Computed values

| formula | symmetry | case | functional | remark | result | measured |
|---|---|---|---|---|---|---|
| cubic zinc(II) oxide | F-43m, No. 216 | - | GW (G0W0 from PBE) | - | computed bandgap 1.67 eV | band gap = 3.27 eV (zinc blende) |
| CuAu-ordered InGaSb2 | P-4m2 | -2% biaxial strain in the (001) plane | GGA-PBEsol | without LO-TO splitting | top zone-centre optical mode 209 cm-1 | - |
| Mo3Fe3Al2 | R-3m | - | GGA-PBEsol | - | net magnetization 0.22 μ_B/atom | - |
| hexagonal chromium antimonide | P63/mmc, No. 194 | constrained to the CrAs lattice | GGA-PBEsol | doubtful | near-Fermi-level density of states (DOS, window half-width ≈ 0.2 eV) 0.695 states/eV per atom; mean carrier speed at the Fermi energy 3.146 10⁵ m/s | - |
| calcite-type ferric borate | - | - | GGA-PBE | not the ground state | max. atomic spin moment ms 4.283 μ_B; near-Fermi-level density of states (DOS, window half-width ≈ 0.2 eV) 0.352 states/eV per atom; degree of spin polarisation around EF -13.55 % | ordered moment = 4.7 μB (for Fe, at 77 K) |
| Ni2Al3 | P-3m1 | on the lattice of Pt2Al3 | GGA-PBE | - | mean nearest-neighbor separation 2.567 Å; Ni-site bond length averaged over the 11 nearest neighbours 2.687 Å | - |
| orthorhombic Sn2ZrPb3O9 | Pmm2, No. 25 | - | GGA-PBEsol | - | mean atomic volume 14.0 A^3/atom | - |
| Co3Ni4Fe | P2/m | - | GGA-PBE | - | mean atomic volume 11.0 A^3/atom | - |
| Mg3CdZn2Te6 | P3m1 | - | r²SCAN | - | density ρ 4.639 g cm⁻³; mean nearest-neighbor separation 2.728 Å; cell parameter a 4.492 Å; c 22.15 Å; Te-site bond length averaged over the 4 nearest neighbours 2.758 Å | - |
| SnTiS2Se2 | - | free-standing 2D crystal | DFT-LDA | doubtful | WF 5.99 eV | - |
| cubic caesium lithium tungstate | F-43m, No. 216 | - | SevenNet-l3i5 (machine-learned potential) | - | lowest zone-center optical phonon frequency (negative if imaginary) -76.92 cm-1 | - |
| tetragonal VKRb2F7 | P4/mbm, No. 127 | - | PBE+U | - | net magnetization 0.09 μ_B/atom | - |